Calculated properties

normal spinel MgAl2O4, at 1.5 gigapascals
functional: rigid-ion Morse (force field)
volume: 9.3 Å³ per atom
lab value: MgAl2O4 (Fd-3m) at ambient pressure: volume = 9.87 Å³/atom (diffraction)

trigonal TaMoCAs (No. 156)
functional: DFT (r2SCAN)
volume: 13.6 Å³ per atom

RbO3Br (R3m), -0.5% biaxial strain in the (0001) plane
functional: DFT (PBEsol)
volume: 17.6 Å³ per atom

body-centered cubic Li, (001) in-plane biaxial strain of -4.5%
functional: optB88-vdW
volume: 20.2 Å³ per atom
lab value: unstrained Li (Im-3m): volume = 21.63 Å³/atom (293 K, diffraction)

B2 AuLu (Pm-3m)
functional: DFT (PBEsol)
volume: 21.0 Å³ per atom
lab value: volume = 21.35 Å³/atom (diffraction)

Sr2NH (R-3m), +2.4% uniaxial strain along [11-20]
functional: DFT (PBEsol)
volume: 19.4 Å³ per atom

cubic Ag3Pd (No. 221)
functional: EAM (force field)
volume: 16.3 Å³ per atom

rock-salt PbTe (Fm-3m)
functional: DFT (PBE)
volume: 35.9 Å³ per atom
lab value: volume = 29.18 Å³/atom (diffraction)

orthorhombic TiO2 (No. 62)
functional: DFT (r2SCAN)
volume: 16.7 Å³ per atom
lab value: TiO2 (P42/mnm): volume = 10.41 Å³/atom (diffraction)

cubic CaMg3O4 (No. 221)
functional: rigid-ion Morse (force field)
volume: 10.9 Å³ per atom

double perovskite Ba2CdWO6 (No. 225)
functional: PET-OMAD-S+D3(BJ) (machine-learned potential)
volume: 14.2 Å³ per atom

layered LiRhO2 (R-3m)
functional: SCAN
volume: 9.3 Å³ per atom

cubic Mg2Sn, (001) in-plane biaxial strain of +1.5%
functional: optB88-vdW
volume: 26.7 Å³ per atom
lab value: unstrained Mg2Sn (Fm-3m): volume = 25.73 Å³/atom (diffraction)

tetragonal SrCu2Si2 (No. 139)
functional: DFT (PBEsol)
volume: 16.9 Å³ per atom
lab value: volume = 17.64 Å³/atom (diffraction)

BaAuSb (P63/mmc)
functional: DFT (PBEsol)
volume: 30.0 Å³ per atom
lab value: volume = 30.23 Å³/atom (diffraction)

C54 TiSi2
functional: PET-OMat-S (machine-learned potential)
volume: 14.1 Å³ per atom
lab value: volume = 14.14 Å³/atom (diffraction)

Ge3Si5 (P-4m2)
functional: DFT (LDA)
volume: 20.6 Å³ per atom

zinc-blende CdTe, (001) in-plane biaxial strain of +1%
functional: DFT (PBEsol)
volume: 34.4 Å³ per atom
lab value: unstrained CdTe (F-43m): volume = 34.01 Å³/atom (diffraction)

cubic NbV (No. 221)
functional: DFT (r2SCAN)
volume: 15.7 Å³ per atom

rhombohedral Y2Si (No. 166)
functional: PET-OMat-S (machine-learned potential)
volume: 29.8 Å³ per atom

α-Pt2Si, +2.25% uniaxial deformation along [100]
functional: vdW-DF-C09
volume: 15.6 Å³ per atom
lab value: unstrained Pt2Si (I4/mmm): volume = 15.49 Å³/atom (diffraction)

L12 PtCu3, -1.2% uniaxial deformation along [001]
functional: RPBE
volume: 13.4 Å³ per atom

L12 YIn3, (001) in-plane biaxial strain of -1.5%
functional: DFT (LDA)
volume: 22.5 Å³ per atom
lab value: unstrained YIn3 (Pm-3m): volume = 24.33 Å³/atom (diffraction)

cubic ordered RbBr0.75Cl0.25 (No. 221)
functional: PET-OMAD-S (machine-learned potential)
volume: 38.9 Å³ per atom

rock-salt SrSe
functional: DFT (PBE)
volume: 31.3 Å³ per atom
lab value: volume = 30.23 Å³/atom (diffraction)

Os (P63/mmc)
functional: DFT (PBEsol)
volume: 13.9 Å³ per atom
lab value: volume = 13.98 Å³/atom (diffraction)

cubic ZnTe
functional: bond-order (force field)
volume: 27.4 Å³ per atom
lab value: volume = 28.08 Å³/atom (diffraction)

B1 RbBr, at 4.5 gigapascals
functional: PET-OMAD-S (machine-learned potential)
volume: 33.0 Å³ per atom
lab value: RbBr (Fm-3m) at ambient pressure: volume = 40.65 Å³/atom (diffraction)

NbMo (P21/m)
functional: DFT (r2SCAN)
volume: 16.7 Å³ per atom

cubic NaLiSe (No. 216)
functional: DFT (PBEsol)
volume: 22.2 Å³ per atom

half-Heusler TiPtGe (F-43m), at 6 GPa
functional: r2SCAN+SOC
volume: 17.0 Å³ per atom

rock-salt SnAs
functional: DFT (PBE)
volume: 24.5 Å³ per atom